{"compound": "diamond cubic Si", "space_group": "Fd-3m", "method": "DFT (PBEsol)", "volume [Å³ per atom]": 20.1, "experimental value": "volume 20.02 Å³/atom (diffraction)"}
{"compound": "calcium magnesium zirconium phosphide (CaMgZr2P4)", "space_group": "P4/mmm, no. 123", "method": "WC", "remark": "doubtful: it includes the strain energy of another functional's geometry", "energy of formation [eV per atom]": -1.05}
{"compound": "Al2SeS", "space_group": "P-6m2, no. 187", "system": "under biaxial strain of -1.2% in the (0001) plane", "method": "GW (G0W0 from PBE)", "computed band gap [eV]": 2.27}
{"compound": "GeSb2Se2Te2", "space_group": "R-3m", "system": "at 1 GPa", "method": "DFT (PBEsol)", "volume [Å³ per atom]": 25.6}
{"compound": "TaNbC2", "space_group": "Cm", "method": "revPBE", "density of states within about 0.4 eV of the Fermi level [states/eV per atom]": 0.336}
{"compound": "hafnium zirconium selenide (HfZrSe4)", "space_group": "Cmmm, no. 65", "method": "DFT (PBEsol)", "volume [Å³ per atom]": 25.6}
{"compound": "γ-iron", "method": "DFT (PBEsol)", "remark": "not the ground state", "density of states within about 0.2 eV of the Fermi level [states/eV per atom]": 1.604, "mean Fermi velocity [10⁵ m/s]": 3.685, "spin polarisation near the Fermi level [%]": 4.72, "largest spin moment on one atom [μB]": 0.904, "experimental value": "ordered moment 0.7 μB (fcc, for Fe, metastable fcc phase)"}
{"compound": "barium lead tin oxide (BaPb2Sn3O9)", "space_group": "P4/mmm, no. 123", "method": "MACE-MPA-0 (machine-learned potential)", "energy of formation [eV per atom]": -1.78}
{"compound": "gallium nitride", "system": "under biaxial strain of +0.8% in the (10-10) plane", "method": "PET-OMAD-S+D3(BJ) (machine-learned potential)", "volume [Å³ per atom]": 11.3, "experimental value": "unstrained GaN (P63mc): volume 11.52 Å³/atom (diffraction)"}
{"compound": "Pd6SnGeSi", "space_group": "P-6, no. 174", "method": "DFT (PBE)", "density [g/cm³]": 9.957, "mean distance to the nearest neighbour [Å]": 2.539, "lattice constant a [Å]": 6.826, "lattice constant c [Å]": 3.546, "mean distance from the Pd site to its first shell of neighbours [Å]": 2.829}
{"compound": "sodium lithium niobium oxide (Na3LiNb4O12)", "space_group": "C2, no. 5", "system": "under biaxial strain of +0.75% in the (001) plane", "method": "PET-MAD-S 1.6 (machine-learned potential)", "volume [Å³ per atom]": 13.6}
{"compound": "indium gallium nitride (InGaN2)", "space_group": "R3m, no. 160", "method": "DFT (PBE)", "volume [Å³ per atom]": 13.9}
{"compound": "Al2Cu intermetallic", "space_group": "P-3m1, no. 164", "method": "PW91", "density of states within about 0.2 eV of the Fermi level [states/eV per atom]": 0.265, "mean Fermi velocity [10⁵ m/s]": 9.707}
{"compound": "Sn3C2Ge", "space_group": "P63mc, no. 186", "method": "rev-vdW-DF2", "energy of formation [eV per atom]": 0.73}
{"compound": "Ge2CdZnO4", "space_group": "Pm, no. 6", "method": "HSE06@PBE", "computed band gap [eV]": 1.60}
{"compound": "lanthanum iron vanadium oxide (La2FeVO6)", "space_group": "P4/mmm, no. 123", "method": "MACE-MPA-0 (machine-learned potential)", "remark": "without LO-TO splitting", "top optical phonon [cm⁻¹]": 590}
{"compound": "NbWMoC3", "space_group": "P-6m2", "system": "P-6m2 order with 14% unlike pairs", "method": "PET-OMat-S (machine-learned potential)", "volume [Å³ per atom]": 10.9}
{"compound": "B2 ruthenium aluminide", "space_group": "Pm-3m, no. 221", "system": "-1.5% axial strain in the [001] direction", "method": "PET-OMAD-S (machine-learned potential)", "remark": "without LO-TO splitting", "top optical phonon [cm⁻¹]": 321}
{"compound": "indium monosulfide", "system": "two-dimensional structure", "method": "PBE+D3", "electron affinity [eV]": 4.42}
{"compound": "InGa2BP4", "space_group": "P3m1, no. 156", "system": "ordered, space group P3m1, 10% unlike pairs", "method": "DFT (PBEsol)", "remark": "doubtful: it includes the strain energy of another functional's geometry", "energy relative to the P3m1 order with 20% unlike pairs [meV/atom]": -0.797}
{"compound": "Zr2STe3", "space_group": "P-3m1, no. 164", "method": "rev-vdW-DF2", "volume [Å³ per atom]": 28.1}
{"compound": "tungsten titanium vanadium oxide (WTiV2O8)", "space_group": "C2/m, no. 12", "system": "+4.5% axial strain in the [100] direction", "method": "DFT (PBE)", "density of states within about 0.4 eV of the Fermi level [states/eV per atom]": 0.503, "spin polarisation near the Fermi level [%]": 71.84, "largest spin moment on one atom [μB]": 1.508, "energy relative to the unstrained cell [meV/atom]": 9.951, "uniaxial stress, positive in tension [GPa]": 7.115}
{"compound": "rubidium hydroxide", "space_group": "Cmcm, no. 63", "method": "optB86b-vdW", "mean electron mass [electron masses]": 0.44}
{"compound": "Zr2TaNbN4", "space_group": "P-6m2", "system": "+0.75% biaxial strain in the (11-20) plane", "method": "LDA+SOC", "density of states within about 0.2 eV of the Fermi level [states/eV per atom]": 0.385}